Simulation summary

RbAg3Te2 in C2/m by the RPA on the volume (on r²SCAN's orbitals) -> equilibrium volume V_0 within the random phase approximation (RPA) 28.06 Å3/atom; vs experiment: volume = 28.47 Å³/atom (diffraction)
fluorite-type MnF2 by the RPA on the spins' coupling (on r²SCAN+U's orbitals) -> energy of antiparallel relative to parallel spins in the random phase approximation -6 meV per magnetic atom
C15 Laves phase CeRh2 by r²SCAN -> density ρ 10.64 g/cm3, E_coh per atom 5.70 eV atom⁻¹, density of states at the Fermi level 1.236 per eV per atom
SrNi4O8 in No. 166, (01-12) slab by r²SCAN+U -> γ_surf 0.8 J m-2
Ba2NF in No. 166 by r²SCAN -> modulus of rigidity 25 GPa, elastic modulus (E) 65 GPa
AlSiCN in No. 156 by AFQMC on cohesion (against r²SCAN) -> auxiliary-field quantum Monte Carlo correction to the cohesive energy 0.04 eV atom⁻¹
NH4HCO2 in No. 7 by diffusion Monte Carlo on cohesion (with LDA's fixed nodes, against r²SCAN+rVV10) -> DMC correction to E_coh -0.02 eV atom⁻¹
V3CAs in No. 63 by r²SCAN -> net spin moment 0.0 μ_B/atom
Sc3RhAl3Si2 in P-62m by the RPA on the bulk modulus (on r²SCAN's orbitals) -> random phase approximation (RPA) bulk modulus B 115 GPa
zinc-blende CdS in F-43m, no spin by r²SCAN -> density ρ 4.73 g/cm3, E_coh per atom 2.82 eV atom⁻¹; vs experiment: CdS (cubic, F-43m): density = 4.82 g/cm³; CdS (phase not stated): cohesive energy = 132 kcal/mol, or 2.86 eV per atom (four-coordinate structure)
NdRhIn2 in Cmcm, (130) surface by r²SCAN -> γ_surf 1.0 J m-2
TmCrF6 in No. 225 by r²SCAN+U (remark: 4f moments left out) -> net spin moment 0.0 μ_B/atom
Fe8Co in No. 139, (100) slab by r²SCAN -> work function 3.7 eV
TiTa2C2 in No. 15 by r²SCAN -> enthalpy of formation -0.7 eV atom⁻¹
Ba2Mg3H10 in No. 12, (20-1) slab by r²SCAN -> γ_surf 0.6 J m-2
AgHgSbSe2 in No. 11, (010) slab by r²SCAN+rVV10 -> γ_surf 0.2 J m-2